trigonal PbSiGe2 (P3m1), uniaxial [0001] strain of -1.5% | SevenNet-0 (machine-learned potential) | average volume per atom: 27.6 Å3/atom
SrTiO3 (P4mm) | MACE-MPA-0 (machine-learned potential) | average volume per atom: 12.3 Å3/atom [measured: SrTiO3 (Pm-3m): volume 11.85 Å³/atom (diffraction)]
monoclinic CuBiBr2I2 (P2/m), at p = 1.5 GPa | PBE+D3(BJ) | average volume per atom: 29.9 Å3/atom
orthorhombic AlB7N8 (Cmm2), uniaxial [001] strain of -1% | GFN1-xTB (tight binding) | average volume per atom: 10.2 Å3/atom
monoclinic NiCu2Al (P2/m), biaxial ε_∥ = +3.6%, (010) plane | DFT-PBEsol | average volume per atom: 12.2 Å3/atom
hexagonal TiPdGe (P-62m) | CHGNet 0.3.0 (machine-learned potential) | average volume per atom: 15.9 Å3/atom [measured: volume 15.52 Å³/atom (293 K, diffraction)]
calcite-type iron(III) borate (R-3c) | DFT-PBE (remark: not the ground state) | average volume per atom: 9.4 Å3/atom [measured: volume 8.95 Å³/atom (diffraction)]
tetragonal SrAl4 (I4/mmm) | DFT-PBEsol | average volume per atom: 21.8 Å3/atom
hexagonal-diamond germanium | PW91 | average volume per atom: 24.1 Å3/atom [measured: Ge (Fd-3m): volume 22.64 Å³/atom (298 K, diffraction)]
hexagonal Ga2SeS (P6_3mc), biaxial ε_∥ = -1%, (0001) plane | r²SCAN+D4 | average volume per atom: 22.8 Å3/atom
orthorhombic SiGe (Imm2) | DFT-PBEsol | average volume per atom: 21.4 Å3/atom
monoclinic Zn2GeSiN4 (Pc) | SevenNet-0 (machine-learned potential) | average volume per atom: 11.1 Å3/atom
cubic NiZn3 (Pm-3m) | DFT (r2SCAN) | average volume per atom: 12.6 Å3/atom
stannite Ag2ZnSnTe4 | DFT-PBE | average volume per atom: 33.6 Å3/atom
wurtzite boron nitride, biaxial ε_∥ = -2.4%, (0001) plane | non-SCC DFTB (tight binding) | average volume per atom: 6.1 Å3/atom [measured: unstrained BN (F-43m): volume 5.91 Å³/atom (diffraction)]
tetragonal Cu2HgCl4 (I-42m) | DFT (r2SCAN) | average volume per atom: 24.0 Å3/atom